DFT results

Formula & Symmetry & Case & measured & Method & Remark & Result \\
\hline
BaCa3H4N4 & I4mm, no. 107 & - & - & DFT (r2SCAN) & - & theoretical VBM–CBM gap 2.25 eV \\
Ge5Mg & P-62m, no. 189 & - & - & DFT (PBEsol) & - & V/N 18.4 Å³/atom \\
CsK2O8P2Sc & P-3m1, no. 164 & +2.4% [11-20] uniaxial strain & - & PET-OMAD-S (machine-learned potential) & - & total energy per atom referenced to zero strain 3.476 meV/atom; σ_uniaxial (tensile > 0) 3.130 GPa \\
I6MgRbSb & P312, no. 149 & at 6 GPa & - & RS-DDH & - & theoretical minimum vertical band gap 3.135 eV \\
rocksalt magnesium selenide & - & applied [110]–[001] shear of +3.6% & unstrained MgSe (zinc blende, F-43m): band gap = 4.05 eV (300 K) & HSE03 & - & theoretical minimum vertical band gap 3.171 eV; total energy per atom referenced to zero strain 3.812 meV/atom; σ_shear 1.675 GPa \\
PtTa & Amm2, no. 38 & - & - & MACE-MPA-0 (machine-learned potential) & - & heat of formation -0.52 eV per atom \\
BiCdPSi & I2_12_12_1, no. 24 & -1.2% [010] uniaxial strain & - & DFT (r2SCAN) & - & lattice parameter a 5.895 angstrom; unit cell dimension b 6.180 angstrom; length of lattice vector c 11.68 angstrom; crystallographic density Dx 5.936 g/cm³; average nearest-neighbor distance 2.471 angstrom; min. Cd–1NN distance 2.630 angstrom \\
MoO3 (molybdenum(VI) oxide) & P6_3, no. 173 & biaxially strained by +2.4% in the (10-10) plane & unstrained MoO3 (Pnma): electronic permittivity = 5.7, refractive index = 2.3 & DFT (r2SCAN) & - & frequency of the lowest Γ-point optical mode (negative values denote imaginary frequencies) 139.7 1/cm; mean high-frequency relative permittivity 5.351; isotropically averaged refractive index n(λ → ∞) 2.313 \\
Ti3InSi2 & P4/mmm & on the lattice of Ti3InAl2 & - & HISS & - & DOS near EF (about ±0.2 eV) 0.360 states/eV per atom \\
AuCoTe2 & P6_3/mmc, no. 194 & - & - & hybrid DFT (HSE06) & doubtful & DOS near EF (about ±0.2 eV) 0.119 states/eV per atom \\
double half-Heusler InNi2SbTi2 & - & - & - & r²SCAN+rVV10 & - & hole effective mass mh* harmonically averaged over directions 0.892 mₑ \\
MgCd5Ir4Ag2 & I4/mmm & - & - & DFT-LDA & - & DOS near EF (about ±0.4 eV) 0.564 states/eV per atom \\
SnGe4Si & P3m1 & - & - & MACE-MPA-0 (machine-learned potential) & - & bulk modulus B0 65 GPa \\
Al2CoY & Cmcm, no. 63 & - & - & hybrid DFT (HSE06) & - & theoretical VBM–CBM gap 0.00 eV \\
PtTe5 & P2/m, no. 10 & - & - & r²SCAN+SOC & - & V/N 30.3 Å³/atom \\
SiSe2 (silicon diselenide) & C222_1, no. 20 & - & - & DFT (r2SCAN) & - & frequency of the lowest Γ-point optical mode (negative values denote imaginary frequencies) -30.47 1/cm; mean high-frequency relative permittivity 5.875; isotropically averaged refractive index n(λ → ∞) 2.424 \\
GaInS2 & R-3m, no. 166 & - & - & optB88-vdW & without LO-TO splitting & highest-frequency Γ mode without LO–TO splitting 276 1/cm \\
HfK2Na2Te4 & C222, no. 21 & - & - & DFT (r2SCAN) & - & V/N 42.1 Å³/atom \\
CdHg4Se2Te3 & R3m & - & - & MACE-MPA-0 (machine-learned potential) & - & V/N 34.6 Å³/atom \\
C2MoTi & R3m, no. 160 & - & - & HSE12s & - & theoretical VBM–CBM gap 0.00 eV \\
BaIrO6Si & P312, no. 149 & -1% [11-20] uniaxial strain & - & HSE03 & - & V/N 13.7 Å³/atom \\
H (hydrogen) & Pa-3, no. 205 & at 2 GPa & H2 (P63/mmc) at ambient pressure: highest zone-centre phonon = 4150 cm⁻¹ (coherent Raman spectroscopy of the Q1(0) vibron) & PBEsol+D3 & without LO-TO splitting & highest-frequency Γ mode without LO–TO splitting 4064 1/cm \\
CdMg2S5Zn2 & I-4m2, no. 119 & - & - & DFT-LDA & - & bulk modulus B0 70 GPa \\
LuZr3N4 & Pm-3m & - & - & DFT (PBEsol) & - & V/N 12.0 Å³/atom \\
AuCu2Mg & I4/mmm, no. 139 & - & - & DFT-LDA & - & V/N 13.7 Å³/atom \\
α-tin monosulfide & - & at 1.5 GPa & SnS (Pnma) at ambient pressure: volume = 24.54 Å³/atom (diffraction) & DFT (PBEsol) & - & V/N 22.7 Å³/atom \\
AgPt4 & R-3m, no. 166 & - & - & DFT (r2SCAN) & - & theoretical VBM–CBM gap 0.00 eV \\
Mg2AgZn3 & R-3m & - & - & hybrid DFT (HSE06) & - & heat of formation -0.17 eV per atom \\
ZnPb3S4 & C2/m & - & - & DFT (r2SCAN) & doubtful: it relaxed to a cell whose proportions differ from the given one's by over 8%; without LO-TO splitting & highest-frequency Γ mode without LO–TO splitting 405 1/cm \\
Be5Hf & P6/mmm, no. 191 & - & - & SevenNet-l3i5 (machine-learned potential) & - & heat of formation -0.27 eV per atom \\
Al3AsGa2P4 & Imm2, no. 44 & biaxially strained by +2.4% in the (010) plane & - & DFT (PBEsol) & doubtful & static dielectric constant κ 12.0 \\
Lu3MgO & Pm-3m, no. 221 & - & - & DFT (PBEsol) & - & directionally averaged bare plasma frequency 3.373 eV; orientation-averaged ρλ product 19.18 10⁻¹⁶ Ω m²; ν_VRH 0.219; longitudinal sound velocity vl (polycrystalline) 4.101 km s⁻¹; transverse wave speed cT in a polycrystalline solid 2.460 km s⁻¹; elastic Debye temperature θD 298.2 K \\